First-principles data

formula	space group	case	method	remark	average volume per atom [A^3/atom]	measured
PbIn	R-3m	-	GGA-PBE	-	29.9	-
lithium tantalum niobium oxide (Li<sub>2</sub>TaNbO<sub>6</sub>)	R3	-	GGA-PBE	-	10.8	-
potassium scandium hafnium oxide (KScHf<sub>2</sub>O<sub>6</sub>)	Amm2	at a pressure of 15 GPa	GGA-PBEsol	-	12.4	-
SrCaGaTaO6	I-4	-	r²SCAN	-	12.0	-
β-Ag2Te	P21/c	-1.5% biaxial strain in the (010) plane	r²SCAN	-	22.8	unstrained Ag2Te (P21/c): volume 22.58 Å³/atom (295 K, diffraction)
β-tridymite SiO<sub>2</sub>	-	at a pressure of 4 GPa	non-SCC DFTB (tight binding)	-	15.8	SiO2 (P63/mmc) at ambient pressure: volume 15.23 Å³/atom (diffraction)
beryllium mercury zinc telluride BeHgZn2Te4	C2, No. 5	+1.6% biaxial strain in the (001) plane	PBE+D3(BJ)	doubtful: the cell isn't fully relaxed	29.4	-
Ru-Cu-Al compound RuCuAl<sub>2</sub>	Cmmm	biaxial ε<sub>∥</sub> = -1.5%, (100) plane	PET-MAD-S 1.6 (machine-learned potential)	-	12.8	-
cesium scandium thallium chloride (Cs<sub>2</sub>ScTlCl<sub>6</sub>)	Fm-3m	biaxial ε<sub>∥</sub> = +0.8%, (001) plane	GGA-PBEsol	-	33.1	-
titanium molybdenum carbide (TiMoC<sub>2</sub>)	P4/mmm	-	GGA-PBEsol	-	10.0	-
Zn-In compound Zn<sub>5</sub>In<sub>3</sub>	P3m1	-	PET-OMat-S (machine-learned potential)	doubtful: it relaxed to a cell whose proportions differ from the given one's by over 8%	20.3	-
copper zinc aluminum arsenide (CuZnAlAs<sub>2</sub>)	Pmmm	-	MACE-MPA-0 (machine-learned potential)	-	20.7	-